{"compound": "LaF3", "space_group": "P63/mmc", "method": "r2SCAN meta-GGA", "calculated smallest direct gap [eV]": 6.842, "expt.": "LaF3 (P-3c1): band gap = 10.0 eV (approximate)"}
{"compound": "ZrTiCo2", "space_group": "Fm-3m", "system": "-1.6% biaxial strain in the (111) plane", "method": "EAM (force field)", "energy relative to the unstrained cell [meV/atom]": 6.519, "mean in-plane stress, positive in tension [GPa]": -4.392}
{"compound": "Cs2CoSeSF", "space_group": "Cm", "method": "HSE06 hybrid DFT", "calculated smallest direct gap [eV]": 2.042}
{"compound": "Ca8Co", "space_group": "Fm-3m", "system": "+1.5% uniaxial strain along [110]", "method": "HSE12s", "energy relative to the unstrained cell [meV/atom]": 0.847, "uniaxial stress, positive in tension [GPa]": 0.422}
{"compound": "LuNbS4", "space_group": "C2/c", "method": "r2SCAN meta-GGA", "density [g/cm³]": 5.217, "mean distance to the nearest neighbour [Å]": 2.434, "lattice constant a [Å]": 7.765, "lattice constant b [Å]": 13.34, "lattice constant c [Å]": 6.102, "β of the conventional cell [°]": 127.1}
{"compound": "In5GaP5As", "space_group": "P3m1", "method": "vdW-DF2", "formation energy [eV/atom]": -0.24}
{"compound": "BaCuSn2", "space_group": "Cmcm", "method": "vdW-DF-cx", "density of states within about 0.2 eV of the Fermi level [states/eV per atom]": 0.430}
{"compound": "As4Se3", "space_group": "R-3m", "method": "r²SCAN+D3(BJ)", "volume [Å³/atom]": 22.7}
{"compound": "AgAlSeSO8", "space_group": "C2/m", "system": "C2/m order with 100% unlike pairs", "method": "BEEF-vdW", "remark": "doubtful", "hole mass (harmonic mean over directions) [m_e]": 7.723}
{"compound": "Mg2Ge2P3As", "space_group": "Amm2", "system": "P1 order with 50% unlike pairs", "method": "r2SCAN meta-GGA", "density [g/cm³]": 3.249, "mean distance to the nearest neighbour [Å]": 2.371, "lattice constant a [Å]": 8.180, "lattice constant b [Å]": 7.987, "lattice constant c [Å]": 11.32}
{"compound": "half-Heusler ScAuSn", "space_group": "F-43m", "method": "r2SCAN meta-GGA", "volume [Å³/atom]": 22.5, "expt.": "volume = 22.04 Å³/atom (diffraction)"}
{"compound": "CrSb2Se6", "space_group": "R3", "method": "r2SCAN meta-GGA", "net magnetic moment [μB/atom]": 0.24}